Computed values

According to PET-OMat-S (machine-learned potential), Ga3B3As4Sb2 [P3m1] has an elastic stiffness constant C44 of 40.69 GPa, a ν (Hill average) of 0.261, a Vickers hardness predicted by an empirical model of 6.282 GPa, a polycrystalline longitudinal sound velocity of 4.908 km s⁻¹, a transverse wave speed c_T in a polycrystalline solid of 2.790 km s⁻¹ and a Debye temperature (elastic) of 338.4 K.
According to PET-OMAD-S (machine-learned potential), PdAl2 [P-62m] has a softest optical mode frequency at q = 0 (negative if unstable) of 86.99 cm^-1.
According to PET-OMat-S+D3(BJ) (machine-learned potential), Sc2YAl2N5 [R3m] (+3% biaxial strain in the (0001) plane) (remark: without LO-TO splitting) has a maximum zone-center phonon frequency (no LO-TO splitting) of 664 cm^-1.
At the HISS level, Ru2Pt [Immm] shows a computed energy gap of 0.0 eV.
According to r²SCAN, ZnS [P3m1] ((10-10) biaxial strain, ε = -0.5%) (remark: without LO-TO splitting) has a maximum zone-center phonon frequency (no LO-TO splitting) of 345 cm^-1. In the lab, unstrained ZnS (F-43m) shows a highest zone-centre phonon of 277 cm⁻¹ (Raman scattering at room temperature).
According to N12, SnCd3SeTe3 [R3m] has an atomic volume of 34 Å^3/atom.
At the HLE17 level, Sr2TeF2 [I4/mmm] shows a computed energy gap of 3.0 eV.
At the PET-OMAD-S (machine-learned potential) level, NbWMo2 [F-43m] (remark: without LO-TO splitting) shows a maximum zone-center phonon frequency (no LO-TO splitting) of 236 cm^-1.
At the r²SCAN level, MgAl3 [Fmmm] shows a cell parameter a of 5.770 Å, a cell parameter along the b axis of 5.772 Å, a lattice parameter c of 8.328 Å, a mass density of 2.521 g/cm3, a ⟨d_NN⟩ of 2.885 Å and a mean Al–neighbor distance (12 nearest neighbors) of 2.905 Å.
At the WC level, Cd3HgZn2Te6 [P3m1] shows an atomic volume of 32 Å^3/atom.
At the LDA level, CoRh2Ni [I-4m2] (remark: doubtful: it includes the strain energy of another functional's geometry) shows a formation enthalpy of 0.1 eV per atom.
According to r2SCAN+SOC, ZnSnF6 [R-3] has an atomic volume of 11 Å^3/atom.
At the MACE-MPA-0+D3(BJ) (machine-learned potential) level, Mo4Se5STe2 [P1] shows a bulk modulus B of 53 GPa.
According to HISS+SOC, VGe2 [I4/mmm] has a computed energy gap of 0.0 eV.
According to WC, LiSeSbS [Pm] (under +1.5% shear between [001] and [010]) (remark: doubtful: the gap is so narrow that the bands may be crossed or inverted) has a computed direct band gap of 0.099 eV.
According to GGA-PBEsol, Ru4CuAl5 [P4/mmm] (remark: without LO-TO splitting) has a maximum zone-center phonon frequency (no LO-TO splitting) of 356 cm^-1.
At the r2SCAN+rVV10 level, corundum-type V2O3 [R-3c] shows an atomic volume of 10 Å^3/atom. In experiments on it, the volume is 9.86 Å³/atom (diffraction).
According to GGA-PBEsol, Zn3Cd3SeTe5 [P3m1] (remark: without LO-TO splitting) has a maximum zone-center phonon frequency (no LO-TO splitting) of 196 cm^-1.
At the HSE12s+SOC level, YTaN2 [R-3m] shows an atomic volume of 12 Å^3/atom.
According to mBEEF, VSn2Se6 [R-3] (remark: not the ground state; doubtful) has a DOS within ~0.2 eV of E_F of 0.518 states/eV per atom.
At the GGA-PBEsol level, MgCdPt2O6 [R3] shows a bulk modulus B of 188 GPa.
According to GGA-PBEsol, Fr2NaGaCl5F [I4mm] (remark: doubtful: the cell and its end members may not have kept one structure) has a Fr2NaGaF6–Fr2NaGaCl6 mixing energy (Fm-3m endmembers as reference) of 12.78 meV/atom.
According to PET-MAD-S 1.6 (machine-learned potential), CsRb3H4Po4 [Imm2] has a formation enthalpy of -0.6 eV per atom.
According to MACE-MPA-0 (machine-learned potential), In2SnGeAs2 [P1] has a formation enthalpy of 0.1 eV per atom.